Calculated properties

manganese molybdenum oxide MnMo$_{5}$O$_{12}$ [P$\bar{1}$, no. 2]; r2SCAN+U; maximum magnetic moment on an individual atom: 3.64 μB; magnetization: 0.74 T; magnitude of the spin polarization at the Fermi level: 100 %; energy advantage of parallel spin alignment over the best alternative arrangement: 33 meV per magnetic atom
SrOsSiO$_{5}$ [C2/c, no. 15]; r²SCAN; maximum magnetic moment on an individual atom: 0.60 μB; magnetization: 0.00 T; energy advantage of parallel spin alignment over the best alternative arrangement: -92 meV per magnetic atom
manganese titanium vanadium oxide MnTi$_{2}$VO$_{8}$ [Cm, no. 8]; GGA-PBE; maximum magnetic moment on an individual atom: 2.96 μB; magnetization: 0.00 T; energy advantage of parallel spin alignment over the best alternative arrangement: -26 meV per magnetic atom
gadolinium iridium boride GdIr$_{3}$B$_{2}$ [P6/mmm, no. 191]; r²SCAN (remark: the magnetic order is undecided); maximum magnetic moment on an individual atom: 7.18 μB; magnetization: 0.00 T; magnitude of the spin polarization at the Fermi level: 0.0 %; energy advantage of parallel spin alignment over the best alternative arrangement: -3 meV per magnetic atom
wolframite-type manganese molybdate [P2/c, no. 13]; r2SCAN+U; maximum magnetic moment on an individual atom: 4.11 μB; magnetization: 0.00 T; energy advantage of parallel spin alignment over the best alternative arrangement: -6 meV per magnetic atom
calcium manganese iridium oxide CaMnIrO$_{6}$ [Fdd2, no. 43]; r²SCAN; maximum magnetic moment on an individual atom: 2.43 μB; magnetization: 0.00 T
Co-Pd compound CoPd$_{2}$ [I4/mcm, no. 140]; GGA-PBE; maximum magnetic moment on an individual atom: 2.03 μB; magnetization: 0.70 T; magnitude of the spin polarization at the Fermi level: 76 %; energy advantage of parallel spin alignment over the best alternative arrangement: 42 meV per magnetic atom
V-Os-Be compound V$_{3}$Os$_{2}$Be$_{2}$ [Cmm2, no. 35]; r²SCAN; maximum magnetic moment on an individual atom: 0.48 μB; magnetization: 0.00 T; magnitude of the spin polarization at the Fermi level: 0.0 %; energy advantage of parallel spin alignment over the best alternative arrangement: 0.0 meV per magnetic atom
potassium manganese oxide KMn$_{2}$O$_{4}$ [Pm, no. 6]; r2SCAN+U (remark: the magnetic order is undecided); maximum magnetic moment on an individual atom: 3.37 μB; magnetization: 0.86 T; energy advantage of parallel spin alignment over the best alternative arrangement: 0.0 meV per magnetic atom
cesium mercury nickel bromide Cs$_{2}$HgNiBr$_{6}$ [P$\bar{6}$m2, no. 187]; r²SCAN; maximum magnetic moment on an individual atom: 1.56 μB; magnetization: 0.00 T; energy advantage of parallel spin alignment over the best alternative arrangement: -3 meV per magnetic atom
K2Ni2Br3Cl3 [P63/mmc]; r2SCAN+rVV10; maximum magnetic moment on an individual atom: 1.49 μB; magnetization: 0.00 T; energy advantage of parallel spin alignment over the best alternative arrangement: -150.5 meV per magnetic atom
potassium strontium iridium oxide K$_{2}$Sr$_{2}$Ir$_{2}$O$_{9}$ [P321, no. 150]; r²SCAN; maximum magnetic moment on an individual atom: 0.96 μB; magnetization: 0.00 T; energy advantage of parallel spin alignment over the best alternative arrangement: -128 meV per magnetic atom
Cu3CrF12 [P21/c]; r2SCAN+U; maximum magnetic moment on an individual atom: 2.11 μB; magnetization: 0.00 T
2H-BaCoO3 [P63/mmc]; r2SCAN+U+rVV10 (remark: the magnetic order is undecided); maximum magnetic moment on an individual atom: 0.96 μB; magnetization: 0.18 T; energy advantage of parallel spin alignment over the best alternative arrangement: 0.0 meV per magnetic atom; vs experimental value: ordered moment 0.53 μB (hexagonal, chains of face-sharing CoO6 octahedra, for Co, neutron powder diffraction)
potassium sodium manganese fluoride KNa$_{2}$MnF$_{6}$ [P$\bar{1}$, no. 2]; r2SCAN+U; maximum magnetic moment on an individual atom: 3.30 μB; magnetization: 0.00 T
manganese vanadium iodide MnVI$_{5}$ [P$\bar{1}$, no. 2]; r2SCAN+U+rVV10; maximum magnetic moment on an individual atom: 4.59 μB; magnetization: 0.34 T; energy advantage of parallel spin alignment over the best alternative arrangement: 1 meV per magnetic atom
rhombohedral Eu₂PtPCl [#160]; r²SCAN; maximum magnetic moment on an individual atom: 6.85 μB; magnetization: 1.39 T; magnitude of the spin polarization at the Fermi level: 77 %; energy advantage of parallel spin alignment over the best alternative arrangement: 5 meV per magnetic atom
gadolinium iridium silicide GdIr$_{4}$Si [Cmmm, no. 65]; r²SCAN; maximum magnetic moment on an individual atom: 7.02 μB; magnetization: 0.81 T; magnitude of the spin polarization at the Fermi level: 5 %; energy advantage of parallel spin alignment over the best alternative arrangement: 2 meV per magnetic atom
IrTeO$_{6}$ [R$\bar{3}$, no. 148]; r²SCAN; maximum magnetic moment on an individual atom: 0.92 μB; magnetization: 0.00 T; magnitude of the spin polarization at the Fermi level: 0.0 %; energy advantage of parallel spin alignment over the best alternative arrangement: -73.8 meV per magnetic atom
Mn-Fe-Ir-Pt compound MnFe$_{2}$IrPt$_{2}$ [P4/mmm, no. 123]; GGA-PBE; maximum magnetic moment on an individual atom: 3.57 μB; magnetization: 0.00 T; magnitude of the spin polarization at the Fermi level: 0.0 %; energy advantage of parallel spin alignment over the best alternative arrangement: -224 meV per magnetic atom
BeV2F6 [P21]; r2SCAN+U; maximum magnetic moment on an individual atom: 2.25 μB; magnetization: 0.00 T; energy advantage of parallel spin alignment over the best alternative arrangement: -9.5 meV per magnetic atom
europium platinum antimonide EuPtSb [Pnma, no. 62]; r²SCAN; maximum magnetic moment on an individual atom: 6.74 μB; magnetization: 0.00 T; magnitude of the spin polarization at the Fermi level: 0.0 %; energy advantage of parallel spin alignment over the best alternative arrangement: -12 meV per magnetic atom
cadmium iron fluoride CdFeF$_{6}$ [P$\bar{1}$, no. 2]; r2SCAN+U; maximum magnetic moment on an individual atom: 3.36 μB; magnetization: 0.43 T; energy advantage of parallel spin alignment over the best alternative arrangement: 4 meV per magnetic atom
barium lanthanum nickel oxide Ba$_{4}$La$_{2}$Ni$_{3}$O$_{10}$ [Fmmm, no. 69]; r2SCAN+U; maximum magnetic moment on an individual atom: 1.58 μB; magnetization: 0.00 T; energy advantage of parallel spin alignment over the best alternative arrangement: -144 meV per magnetic atom